Computed values

* Pb<sub>2</sub>ScNbO<sub>6</sub> (P4/mmm): HSE (remark: doubtful) hole conductivity effective mass (directional harmonic mean) 0.473 m_e
* CaZn2P2 (P-3m1), +1.5% uniaxial strain along [11-20]: HSE computed lowest direct band-gap energy E<sub>dir</sub> 1.807 eV
* 1T-NbSe<sub>2</sub>: rVV10 electronic DOS in a window of about ±0.4 eV centered on the Fermi energy 0.583 states/eV per atom
* MnNi7 (Fm-3m): SevenNet-0 (machine-learned potential) v<sub>L</sub> (polycrystal) 5.890 km/s, aggregate shear-wave velocity V<sub>S</sub> 2.869 km/s, θ<sub>D</sub> from elastic constants 431.7 K
* CsLaTe2 (R3m): TASK hole conductivity effective mass (directional harmonic mean) 0.738 m_e
* Rb2ScInBr6 (R-3): DFT-LDA computed lowest direct band-gap energy E<sub>dir</sub> 2.270 eV
* BaIn<sub>5</sub> (P6/mmm): OFR2 formation energy from the elements -0.3 eV per atom
* WSnO<sub>4</sub> (Pnna): GGA-PBEsol V/N 14 Å3/atom [experiment: volume 13.65 Å³/atom (diffraction)]
* L21 GdCu<sub>2</sub>In: GGA-PBEsol lattice parameter a 6.575 angstrom, density 9.329 g/cm3, average nearest-neighbor distance 2.847 angstrom [experiment: a = 6.643 Å (diffraction)]
* CSi<sub>3</sub>Ge<sub>4</sub> (P3m1): HSE electronic DOS in a window of about ±0.2 eV centered on the Fermi energy 0.047 states/eV per atom
* GaAl<sub>2</sub>N<sub>3</sub> (I-4m2), -1.5% uniaxial strain parallel to [001]: GLLB-SC computed electronic band gap 5.2 eV [experiment: GaAl2N3 (alloy, P63mc): band gap 4.87 eV (film, optical transmittance and reflectance)]
* Ga2MoTa2V (P-4m2): PET-OMat-S (machine-learned potential) formation energy from the elements -0.2 eV per atom
* Mg<sub>2</sub>CuAlSe<sub>4</sub> (I-42m): GW (G₀W₀@HSE06) computed lowest direct band-gap energy E<sub>dir</sub> 2.982 eV
* Ba<sub>2</sub>AuSb (Amm2): vdW-DF3-opt1 formation energy from the elements -0.9 eV per atom
* MoCo (Pmma): HSE V/N 12 Å3/atom
* LiZnGe (F-43m): r²SCAN electronic DOS in a window of about ±0.2 eV centered on the Fermi energy 0.342 states/eV per atom, mean carrier speed at the Fermi energy 11.14 10⁵ m/s, directionally averaged bare plasma frequency 8.430 eV, ρ × λ (directional average) 7.867 10⁻¹⁶ Ω m²
* K<sub>2</sub>NaRhH<sub>6</sub> (P-3m1): HSE V/N 17 Å3/atom
* ZrSc2Pt3Pd3In3 (Imm2): r²SCAN electronic DOS in a window of about ±0.4 eV centered on the Fermi energy 0.486 states/eV per atom, frequency of the highest optical mode at Γ in the computed cell 223.4 1/cm
* ScGa<sub>2</sub>AlN<sub>4</sub> (P2/m): MACE-MPA-0 (machine-learned potential) formation energy from the elements -0.8 eV per atom
* SrAl<sub>2</sub>O<sub>4</sub> (Ama2): HSE (remark: doubtful: it includes the strain energy of another functional's geometry) formation energy from the elements -3.2 eV per atom [experiment: SrAl2O4 (P21): formation enthalpy -2338.9 kJ/mol (298 K)]
* BaSr2Ca3Mg6 (C2/m): TM V/N 34 Å3/atom
* alpha-cristobalite SiO<sub>2</sub> (P4<sub>1</sub>2<sub>1</sub>2), +2% equibiaxial strain in (110): r²SCAN energy difference ΔE with respect to the unstrained lattice 1.535 meV per atom, average in-plane normal stress (+ tensile, − compressive) 0.830 GPa
* Zr<sub>2</sub>Pt<sub>2</sub>GaSb (I-42d), at 1 GPa: GGA-PBEsol lowest ω<sub>opt</sub>(Γ) (< 0 if imaginary) 98.59 1/cm
* CdY<sub>2</sub>Ag (Fm-3m): AM05 formation energy from the elements -0.3 eV per atom